{"formula": "rhombohedral cadmium silicon phosphide", "sg": "R3m", "case": "(11-20) surface, 3.9 Å slab", "xc": "GGA-PBEsol", "ionization potential [eV]": 5.69}
{"formula": "tetragonal ordered BeSi0.5Ge0.5As2", "sg": "I-4", "xc": "GW (G₀W₀@PBE)", "calculated bandgap [eV]": 1.15}
{"formula": "1T-titanium ditelluride", "case": "Sb_Te, sublattice concentration 1/18", "xc": "PET-MAD-S 1.6 (machine-learned potential)", "remark": "doubtful: it includes the strain energy of another functional's geometry", "energy of substitution [eV]": 1.20}
{"formula": "dolomite CaMgC2O6", "sg": "R-3", "case": "neutral v_Mg, calculated in a cell of 40 atoms", "xc": "LDA", "net spin magnetic moment per cell [μ_B]": 2, "highest spin moment of any atom [μ_B]": 0.150}
{"formula": "molybdenum diselenide", "case": "vanadium at the molybdenum position in a sheet, 25% V-doped", "xc": "r²SCAN", "remark": "doubtful", "net spin magnetic moment per cell [μ_B]": 0.999, "highest spin moment of any atom [μ_B]": 0.699}
{"formula": "In7Te10", "sg": "R32", "case": "neutral Te vacancy (site 5 of 5), 34-atom cell", "xc": "r²SCAN", "calculated width of the largest electronic gap close to E_F [eV]": 0.871, "calculated E_LUMO − E_HOMO [eV]": 0.871}
{"formula": "orthorhombic ordered Al0.25In0.75P0.25As0.75", "sg": "Amm2", "xc": "GGA-PBEsol", "speed of sound (shear waves, polycrystal) [km/s]": 2.483, "Debye temperature from elastic constants [K]": 278.0}
{"formula": "BaPtSi3", "sg": "I4mm", "case": "(100) surface, 4.4 Å film", "xc": "GGA-PBE", "remark": "doubtful: it includes the strain energy of another functional's geometry", "surface energy σ [J/m2]": 0.73}
{"formula": "monoclinic W2MoGe2Si4", "sg": "C2/m", "xc": "PET-OMat-S (machine-learned potential)", "remark": "without LO-TO splitting", "highest phonon wavenumber at q = 0 (without LO–TO splitting) [cm^-1]": 394}
{"formula": "trigonal HfSTe", "sg": "P3m1", "case": "As_S, sublattice concentration 1/9", "xc": "LDA", "remark": "doubtful: it includes the strain energy of another functional's geometry", "energy of substitution [eV]": 1.90}
{"formula": "rhombohedral ordered In0.5Ga0.5N", "sg": "R3m", "case": "(11-20) surface, 5.1 Å slab", "xc": "r²SCAN", "calculated bandgap [eV]": 0.79, "observed": "In0.5Ga0.5N (alloy, wurtzite, P63mc): band gap = 1.75 eV (film, 295 K, optical absorption)"}
{"formula": "triclinic ordered Ta1.5Nb1.5PN2", "sg": "P1", "xc": "GGA-PBE", "formation energy per atom [eV per atom]": -0.80}
{"formula": "orthorhombic ordered Si0.125Ge0.875", "sg": "Amm2", "case": "As_Ge (site 2 of 5), sublattice concentration 1/28", "xc": "vdW-DF-cx", "calculated E_LUMO − E_HOMO [eV]": 0.000}
{"formula": "tetragonal BeZnSnGeP4", "sg": "I-4", "case": "(1 0 0) surface, 10.8 Å slab", "xc": "revPBE", "remark": "doubtful: it includes the strain energy of another functional's geometry", "surface energy σ [J/m2]": 0.91}
{"formula": "zinc blende ZnO", "xc": "Tersoff (force field)", "average volume per atom [Å³/atom]": 11.8, "observed": "ZnO (P63mc): volume = 11.90 Å³/atom (298 K, diffraction)"}
{"formula": "rhombohedral PbSnTe2", "sg": "R-3m", "case": "(11-20) surface, 8.9 Å slab", "xc": "LDA", "surface energy σ [J/m2]": 0.39}
{"formula": "CoGa2O4", "sg": "I41/amd", "case": "Al substituting for Co, 1 in 4", "xc": "r²SCAN", "remark": "doubtful: it includes the strain energy of another functional's geometry", "energy of substitution [eV]": -2.56}
{"formula": "triclinic Ti2NbN3", "sg": "P-1", "case": "neutral v_Nb, calculated in a cell of 24 atoms", "xc": "r²SCAN", "density of electronic states g(E) within roughly 0.4 eV on either side of the Fermi level [states/eV per atom]": 0.360}
{"formula": "rhombohedral TiSiC2", "sg": "R3m", "case": "P_C (next to 1 Si and 3 Ti), sublattice concentration 1/14", "xc": "GGA-PBEsol", "energy of substitution [eV]": 0.68}
{"formula": "orthorhombic Sn3Se2Te", "sg": "Immm", "case": "(1 0 0) surface, 4.4 Å slab", "xc": "r²SCAN", "CBM depth below vacuum [eV]": 3.65}
{"formula": "InS", "sg": "P63/mmc", "case": "sheet, 1 layer", "xc": "PBEsol+D3(BJ)", "remark": "doubtful: it includes the strain energy of another functional's geometry", "formation energy per atom [eV per atom]": -0.51}
{"formula": "rhombohedral K2Sn2O3", "sg": "R-3m", "case": "Sb substituting for Sn, 1 in 8", "xc": "HSE", "remark": "doubtful", "calculated width of the largest electronic gap close to E_F [eV]": 1.233, "net spin magnetic moment per cell [μ_B]": 1}
{"formula": "tetragonal Hf2VRh", "sg": "P4/mmm", "case": "(1 1 0) surface, 9.1 Å slab", "xc": "GGA-PBEsol", "calculated bandgap [eV]": 0.00}
{"formula": "orthorhombic Ta3CN2", "sg": "Amm2", "case": "Bi_Ta (3-fold site), 8.33% Bi-doped", "xc": "GGA-PBE", "cell length a [Å]": 2.919, "b lattice parameter [Å]": 9.439, "cell parameter along the c axis [Å]": 5.269, "⟨d⟩ from the doped site to its 3 NNs [Å]": 2.398, "change in average atomic volume [%]": 2.591}